Computed values

* VHfZrNbO8 [I-4, no. 82], at p = 6 GPa: r2SCAN+D3(BJ) volume 10.4 Å³ per atom
* HfSi3O8 [Cmmm, no. 65]: RPBE theoretical smallest direct gap 3.239 eV
* AgCuIn2Se4 [Ama2, no. 40]: PET-OMat-S (machine-learned potential) transverse speed of sound in a polycrystal 1.679 km/s, elastic Debye temperature 186.8 K
* CeNi4Si [Cmmm, no. 65], (001) biaxial strain, ε_∥ = +1.5%, ε_⊥ = 0: SevenNet-l3i5 (machine-learned potential) energy relative to the unstrained cell 6.193 meV/atom, mean in-plane stress, positive in tension 4.613 GPa
* PbSb [P6/mmm, no. 191], using the SnSb cell parameters: WC density of states within about 0.2 eV of the Fermi level 0.531 states/eV per atom, mean Fermi velocity 13.48 10⁵ m/s
* In4P3As [Amm2, no. 38]: DFT-PBE lattice constant a 4.255 Å, lattice constant b 8.508 Å, lattice constant c 12.02 Å, density 4.785 g/cm³, mean distance to the nearest neighbour 2.592 Å, shortest distance from In to its first shell of neighbours 2.577 Å
* Na5AgTe3 [P-62m]: DFT-PBEsol formation energy -0.63 eV per atom
* HfReS2Se2 [P-6m2], +3.6% biaxial strain in the (0001) plane, other dimensions held: rev-vdW-DF2 mean distance to the nearest neighbour 2.576 Å, shortest distance from Se to its first shell of neighbours 2.673 Å, longest distance from Se to its first shell of neighbours 2.673 Å
* hafnia [Pa-3, no. 205]: DFT-PBEsol volume 11.4 Å³ per atom; vs experimental value: HfO2 (P21/c): volume = 11.53 Å³/atom (diffraction)
* BaPt5 [P6/mmm], -0.75% biaxial strain in the (0001) plane: DFT-PBEsol density of states within about 0.2 eV of the Fermi level 0.627 states/eV per atom
* NaTl-type LiIn: PET-OMAD-S (machine-learned potential) lowest optical phonon at the zone centre (negative if imaginary) 131.5 cm⁻¹
* Sn2HfTiO6 [Amm2], +2.4% uniaxial strain along [001], other dimensions held: revPBE electron effective mass 1.08 electron masses
* Mn3S2Se [I-4m2, no. 119], biaxially strained by -3.6% in the (001) plane: DFT (LDA) (remark: not the ground state) magnetic moment 2.47 μB per atom
* SiSn [Fmmm, no. 69]: GFN1-xTB (tight binding) (remark: doubtful: it relaxed to a cell whose proportions differ from the given one's by over 8%) volume 27.8 Å³ per atom
* ZrWN2 [R-3m, no. 166]: DFT-PBEsol density 11.67 g/cm³, mean distance to the nearest neighbour 2.194 Å, lattice constant a 3.154 Å, lattice constant c 15.03 Å, mean distance from the Zr site to its 6 nearest neighbours 2.242 Å
* LiAgGa2 [Fm-3m, no. 225]: DFT-PBE volume 16.8 Å³ per atom
* indium(III) phosphide [P6_3/mmc, no. 194]: DFT-PBE density 5.614 g/cm³, mean distance to the nearest neighbour 2.784 Å, lattice constant a 3.882 Å, lattice constant c 6.608 Å, shortest distance from In to another atom 2.784 Å; vs experimental value: InP (F-43m): density = 4.787 g/cm³ (300 K)
* BaAu4Sb2 [R-3m, no. 166]: MACE-MPA-0 (machine-learned potential) formation energy -0.35 eV per atom
* SnWO5 [Pm, no. 6], biaxially strained by -0.8% in the (001) plane: DFT-PBEsol (remark: doubtful) electron effective mass 0.61 electron masses
* YAlN2 [C2/m, no. 12]: PET-OMAD-S (machine-learned potential) shear modulus (Hill average) 57.41 GPa, Young's modulus (Hill average) 150.1 GPa, Poisson's ratio (Hill average) 0.307, longitudinal speed of sound in a polycrystal 6.891 km/s, transverse speed of sound in a polycrystal 3.635 km/s, elastic Debye temperature 505.1 K
* Cu3GeO4 [Cm]: DFT-PBE (remark: doubtful: it includes the strain energy of another functional's geometry) formation energy -0.58 eV per atom
* tetragonal La2CoO4 [I4/mmm, no. 139]: SevenNet-l3i5 (machine-learned potential) volume 13.9 Å³ per atom; vs experimental value: La2CoO4 (Cmce): volume = 13.50 Å³/atom (diffraction)
* CeAlGe [I41md], +3% uniaxial strain along [100], other dimensions held: SevenNet-l3i5 (machine-learned potential) energy relative to the unstrained cell 6.803 meV/atom, uniaxial stress, positive in tension 3.227 GPa
* HZO [P-4m2, no. 115], +3% [110] uniaxial strain: DFT-PBEsol energy relative to the unstrained cell 12.96 meV/atom, uniaxial stress, positive in tension 12.89 GPa